First-principles data

DFT-LDA run on Ga₂AlAs₃ (I-4m2) (remark: doubtful: the result may owe much to the strain of another method's geometry) finished: calculated band gap = 0.42 eV
GGA-PBE run on In₃P₂As(11-20) (P3m1), 8.4 Å thick layer finished: calculated band gap = 1.17 eV
WC run on Janus PtSSe, free-standing 2D crystal, number of layers: 1 finished: calculated band gap = 1.50 eV
HSE run on ordered Zr₀.₅Ti₀.₅Se₀.₅S₂.₅ (Pm), free-standing 2D crystal, layer count 2 (remark: doubtful: the run may have ended in a false, metastable or unconverged electronic or spin state) finished: calculated band gap = 1.01 eV
r2SCAN0 run on Al₂AsPO₈ (I-4) finished: calculated band gap = 7.81 eV
r²SCAN run on Mo₂CoS₄(001) (C2/m), 10.8 Å thick layer finished: calculated band gap = 0.00 eV
PBE+D3(BJ) run on Al₄In₂Te₃Se₃, free-standing 2D crystal finished: calculated band gap = 1.74 eV
DFT-LDA run on GaVC₂(11-20) (P6₃mc), 8.2 Å thick layer finished: calculated band gap = 0.35 eV
DFT-LDA run on NiSnAs₂ (R3m) finished: calculated band gap = 0.00 eV
DFT-LDA run on RuNiSi4, (101) film, about 13 Å thick ({111} on the underlying cubic axes) finished: calculated band gap = 0.00 eV
GGA-PBEsol run on Y2ScInN4 (R3m) finished: calculated band gap = 0.78 eV
HSEsol run on ordered W₀.₇₅Mo₀.₂₅Te₁.₇₅Se₀.₂₅ (Pm) finished: calculated band gap = 0.00 eV
PBE+D3 run on InTe (P6₃/mmc), free-standing 2D crystal, layer count 3 finished: calculated band gap = 0.69 eV; vs observed: InTe (P63/mmc): band gap = 1.8 eV (film, 2 layers, scanning tunnelling spectroscopy)
r2SCAN+D3(BJ) run on ordered Hf₀.₅Zr₀.₅S₂ (C2/m), free-standing 2D crystal, number of layers: 1 finished: calculated band gap = 1.54 eV
HSE06@PBE run on CsInI₂ (P-3m1) finished: calculated band gap = 2.99 eV
GLLB-SC run on ZnCl2 (I-42d) finished: calculated band gap = 6.92 eV
rVV10 run on rock-salt TiN (Fm-3m), (110) surface, 10.5 Å film finished: calculated band gap = 0.00 eV; vs observed: bulk TiN (rock-salt (B1), Fm-3m): band gap = 0 eV (a metal, no gap)
r²SCAN run on MnPt₃, (111)-oriented slab, thickness ≈ 9 Å finished: calculated band gap = 0.00 eV
r²SCAN run on wurtzite InSb (P6₃mc) finished: calculated band gap = 0.15 eV; vs observed: InSb (ZnS type, F-43m): band gap = 0.17 eV (298 K)
DFT-LDA run on Hf₂NbZr₂N₅ (C2/m) finished: calculated band gap = 0.00 eV
revPBE run on GaN finished: calculated band gap = 1.85 eV; vs observed: band gap = 3.4 eV (hexagonal)
GGA-PBEsol run on MgZnSnGeO6 (R3) finished: calculated band gap = 2.12 eV
HSE06@PBE run on bridgmanite (MgSiO3) (Pnma), (001) surface, 9.5 Å film finished: calculated band gap = 5.44 eV; vs observed: bulk MgSiO3 (enstatite, Pbca): band gap = 8.8 eV (300 K, normal-incidence specular reflectance)
PBE+D3(BJ) run on Sb4S3Te3 (C2/m) finished: calculated band gap = 0.00 eV
HSE06@PBE run on MgO(001), 12.5 Å thick layer finished: calculated band gap = 5.26 eV; vs observed: bulk MgO (Fm-3m): band gap = 7.8 eV (direct)
HSE03 run on SnPtSSe₃ (C2/m) finished: calculated band gap = 0.75 eV
PBE0@PBE run on Ge₅Si(010) (Imm2), 6.1 Å slab, dangling bonds saturated with H finished: calculated band gap = 2.70 eV
GGA-PBE run on ZrMoP₂(11-20) (P-6m2), 4.9 Å thick layer finished: calculated band gap = 0.00 eV
HSE06@PBE run on moganite (SiO₂), (001) slab, 10.3 Å thick layer finished: calculated band gap = 3.88 eV; vs observed: bulk SiO2 (amorphous, fused silica): band gap = 9.0 eV (298 K)
GGA-PBEsol run on Li, (0001)-oriented slab, approximately 10 Å thick, with Au on the outermost Li sites finished: calculated band gap = 0.00 eV
HSE06@PBE run on ordered In₀.₅Al₀.₅P₀.₅As₀.₅(11-20) (R3m), 6.1 Å thick layer finished: calculated band gap = 1.10 eV
GGA-PBEsol run on NaPF₆(001) (Fm-3m), 7.8 Å thick layer finished: calculated band gap = 7.22 eV